Calculated properties

Compound & Space group & Method & V/N [Å³ per atom] & observed \\
\hline
monoclinic disodium cyanamide (Na$_{2}$CN$_{2}$) & C2/m, No. 12 & r2SCAN+rVV10 & 12.6 & - \\
Sr2Ge & Fm-3m & r2SCAN+rVV10 & 36.8 & Sr2Ge (Pnma): volume 33.67 Å³/atom (diffraction) \\
CaYS2 & I41/amd & r2SCAN & 21.8 & - \\
tetragonal WSF$_{4}$ & I4mm, No. 107 & r2SCAN+D4 & 18.4 & WSF4 (Pca21): volume 18.40 Å³/atom (diffraction) \\
rhombohedral TlSr$_{2}$NbO$_{6}$ & R$\bar{3}$, No. 148 & HSE06 & 13.9 & - \\
triclinic LaTi$_{2}$O$_{5}$F & P1, No. 1 & PBEsol & 13.2 & - \\
hexagonal KTl$_{2}$ & P6$_{3}$/mmc, No. 194 & r2SCAN & 33.8 & - \\
orthorhombic BeCN$_{2}$ & Cmc2$_{1}$, No. 36 & r2SCAN & 7.5 & - \\
monoclinic PtSeO$_{3}$ & C2/m, No. 12 & r2SCAN+rVV10 & 14.6 & - \\
tetragonal CsTi$_{2}$Sb$_{2}$H & P4/mmm, No. 123 & r2SCAN+rVV10 & 25.0 & - \\
tetragonal MgInGaS$_{4}$ & I$\bar{4}$, No. 82 & r2SCAN+rVV10 & 23.1 & - \\
spinel zinc gallate & Fd$\bar{3}$m, No. 227 & r2SCAN & 10.3 & - \\
cubic Ra$_{2}$BiSbO$_{6}$ & Fm$\bar{3}$m, No. 225 & HSE06 & 16.1 & - \\
cubic RaAc$_{3}$ & Pm$\bar{3}$m, No. 221 & r2SCAN & 49.8 & - \\
LiCuMoO4 & I-4 & r2SCAN+D4 & 13.1 & - \\
trigonal Tl$_{18}$VO$_{4}$(PO$_{4}$)$_{5}$ & P3, No. 143 & r2SCAN+rVV10 & 18.7 & - \\
Ca2CoRhH6 & Fm-3m & r2SCAN & 9.1 & - \\
cubic LiZrNi$_{2}$ & Fm$\bar{3}$m, No. 225 & r2SCAN & 13.9 & - \\
YbGa & Pm-3m & r2SCAN & 22.6 & YbGa (P4/mmm): volume 22.97 Å³/atom (diffraction) \\
trigonal K$_{2}$Ga$_{2}$Sb$_{2}$O$_{7}$ & P$\bar{3}$m1, No. 164 & r2SCAN+rVV10 & 17.7 & - \\
δ-Pd$_{2}$Al$_{3}$ & - & optB86b-vdW & 16.0 & - \\
orthorhombic TcIrB$_{4}$ & Pmm2, No. 25 & r2SCAN+rVV10 & 9.2 & - \\
tetragonal AcPb$_{2}$Bi & P4/mmm, No. 123 & r2SCAN & 32.6 & - \\
CsMgF3 & Pm-3m & HSE06 & 14.9 & - \\
LiBaBr3 & Ama2 & r2SCAN+rVV10 & 28.8 & - \\
tetragonal ZrBi$_{2}$ & I4/mcm, No. 140 & r2SCAN & 26.7 & - \\
rhombohedral CaBi$_{2}$Br$_{2}$ & R$\bar{3}$m, No. 166 & rev-vdW-DF2 & 36.0 & - \\
Rb2Ge2Se5 & C2/c & r2SCAN+rVV10 & 32.1 & - \\
tetragonal Mg$_{3}$ScPS$_{3}$ & P4/mmm, No. 123 & HSE06 & 18.0 & - \\
orthorhombic TaBeB & Imma, No. 74 & r2SCAN & 9.9 & - \\
orthorhombic ordered Mg$_{0.5}$Zn$_{0.5}$As$_{2}$ & F222, No. 22 & r2SCAN+rVV10 & 22.4 & - \\
triclinic LaB$_{2}$O$_{4}$Cl & P$\bar{1}$, No. 2 & r2SCAN & 13.6 & volume 13.53 Å³/atom (diffraction) \\